DFT results

V₂MoNbSe₈ in Pmmm was studied in DFT-PBEsol (remark: doubtful: it includes the strain energy of another functional's geometry), where its formation energy from the elements equals -0.5 eV atom⁻¹.

InLiCs₂I₆ in P4/mmm (at 1 GPa) was studied in CHGNet 0.3.0 (machine-learned potential), where its average volume per atom equals 41 Å^3/atom.

TiZrSr₂O₆ in I4/m was studied in DFT-PBE, where its average volume per atom equals 13 Å^3/atom.

V₆O₇F₅ in Amm2 (Amm2 order with 62% unlike pairs) was studied in DFT-r2SCAN, where its magnetic moment equals 0.6 μB/atom.

Within DFT-PBE, Mn₃Co₄Ge₆ in Cmm2 is found to have a lattice parameter a of 5.079 Å, a cell length b of 8.717 Å and a c of 7.849 Å.

Within DFT-PBE, Cd2SeTe in P-4m2 is found to have a formation energy from the elements of -0.5 eV atom⁻¹.

NbZrCSi in R3m was studied in PET-OMAD-S (machine-learned potential), where its formation energy from the elements equals -0.7 eV atom⁻¹.

Within PBE+D3(BJ), a sheet of Bi2Se3 is found to have a theoretical minimum vertical band gap of 1.278 eV.

Within DFT-PBEsol, Nb₂CN in R3̄m (+1.5% biaxial strain in the (10-10) plane) is found to have an ε_⊥ (normal to the (101̄0) plane) of -1.018 %.

Hf₅C₂N₃ in R3̄m was studied in PET-MAD-S 1.6 (machine-learned potential), where its average volume per atom equals 12 Å^3/atom.

When PtAl2 (Fm-3m) is measured, the volume is 17.20 Å³/atom (diffraction). Within EAM (force field), PtAl₂ (platinum dialuminide) in I4/mmm is found to have an average volume per atom of 16 Å^3/atom.

Rh₂MnO₄ in Fd3̄m was studied in DFT-PBE, where its theoretical bandgap energy equals 0.7 eV.

Within DFT (LDA), Al₈CuNi₆Pt in Pmmm is found to have a formation energy from the elements of -0.7 eV atom⁻¹.

Within HSEsol, Sc2CO in P3m1 (on the lattice of Ga2CO) is found to have a theoretical minimum vertical band gap of 2.088 eV.

PbGe₂C in R3m was studied in rev-vdW-DF2, where its formation energy from the elements equals 0.7 eV atom⁻¹.

Within RPBE, Sr4CuCoN4 in C2/m (+0.5% biaxial strain in the (001) plane) is found to have an average volume per atom of 19 Å^3/atom.

Experiment gives unstrained ZnS (F-43m) a volume of 19.78 Å³/atom (diffraction). zinc-blende ZnS in F4̄3m (+1% uniaxial strain along [110]) was studied in DFT-PBE, where its average volume per atom equals 20 Å^3/atom.

Within PET-OMat-S (machine-learned potential), Ni₃PdSi₄ in Pm (+2% uniaxial strain along [001]) is found to have an average volume per atom of 13 Å^3/atom.

Within DFT-PBE, L12 PdFe3 in Pm-3m (spins ferromagnetic) is found to have a DOS near E_F (about ±0.4 eV) of 1.088 states/eV per atom, a spin polarization ratio near the Fermi energy of -65.35 % and a highest spin moment of any atom of 2.729 μB.

Mo₃Si₅C₈ in P3m1 (+1% biaxial strain in the (10-10) plane) was studied in DFT-r2SCAN, where its average volume per atom equals 11 Å^3/atom.

A 2D sheet of NbSeTe was studied in DFT-PBE, where its DOS near E_F (about ±0.2 eV) equals 1.032 states/eV per atom and its average in-plane Young's modulus Y_2D equals 68.90 N/m.

A 2D sheet of HgBr₂ (mercury dibromide) was studied in DFT-PBEsol (remark: without LO-TO splitting), where its maximum zone-center phonon frequency (no LO-TO splitting) equals 165 cm⁻¹.

MoBaO₂S in P4/mmm was studied in MACE-MPA-0 (machine-learned potential), where its G_VRH equals 47.39 GPa, its Hill Young's modulus E_H equals 120.8 GPa, its elastic stiffness constant C11 equals 192.4 GPa, its elastic stiffness constant C12 equals 126.9 GPa, its elastic stiffness constant C13 equals 29.05 GPa and its elastic stiffness constant C33 equals 118.4 GPa.

BiLiMg in P4/nmm was studied in PBE+D4, where its DOS near E_F (about ±0.2 eV) equals 0.236 states/eV per atom.

Experimentally, VO2 (tetragonal, P42/mnm) has a density of 4.65 g/cm³ (theoretical density). rutile vanadium(IV) oxide (spins alternating (101) planes) was studied in DFT-PBEsol, where its ρ equals 4.804 g cm⁻³ and its avg. NN distance r_NN equals 1.897 Å.

Experimentally, unstrained FeAl (Pm-3m) has a volume of 12.32 Å³/atom (diffraction). Within RPBE, FeAl in Pm-3m (+1% uniaxial strain along [001]) is found to have an average volume per atom of 12 Å^3/atom.

Hg₂SSe in R3̄m was studied in DFT-r2SCAN (remark: doubtful: it includes the strain energy of another functional's geometry), where its formation energy from the elements equals -0.1 eV atom⁻¹.

InAuSr₄N₂ in Amm2 (+1.2% uniaxial strain along [100]) was studied in DFT-PBE, where its average volume per atom equals 25 Å^3/atom.

Experiment gives unstrained Rh2BaAs2 (tetragonal ThCr2Si2 type, I4/mmm) a = 4.053, c = 12.77 Å (single crystal X-ray diffraction). Within DFT-r2SCAN, ThCr2Si2-type Rh₂BaAs₂ (-1% uniaxial strain along [100]) is found to have a c of 13.09 Å, a ρ of 7.674 g cm⁻³, an avg. NN distance r_NN of 2.636 Å, a distance from arsenic to the closest atom in its first coordination shell of 2.439 Å, a maximum first-shell bond length around arsenic of 2.451 Å and a mean transverse strain ε_trans of 0.334 %.

Within PW91, AgTe in F4̄3m (remark: doubtful: it includes the strain energy of another functional's geometry) is found to have a relative total energy (Pnma phase taken as zero) of 98.72 meV/atom.

Within DFT-PBEsol, NbZrBaKO₆ in F4̄3m is found to have a total (electronic + ionic) dielectric constant of 118.

Within r2SCAN+SOC, BiSnSbTe₄ in R3m is found to have a DOS near E_F (about ±0.2 eV) of 0.249 states/eV per atom.